First-principles data

With MACE-MPA-0 (machine-learned potential), we obtain for orthorhombic Fe5Co6In (space group Immm, orthorhombic) an average volume per atom of 12.2 Å^3/atom.

With optB88-vdW, we obtain for vacancy-ordered double perovskite cesium platinum iodide an average volume per atom of 39.4 Å^3/atom. As measured, it has a volume of 40.73 Å³/atom (diffraction).